Computed values

According to G0W0 from r2SCAN, hexagonal YH$_3$ in P6$_3$cm, #185 has a smallest direct quasiparticle gap from G0W0 on top of r2SCAN of 1.09 eV and a difference between the direct and fundamental band gaps (G0W0 from r2SCAN) of 0.00 eV. In experiments on YH3 (P63cm), the optical gap is 2.66 eV (at room temperature, by optical transmission, on an epitaxial film).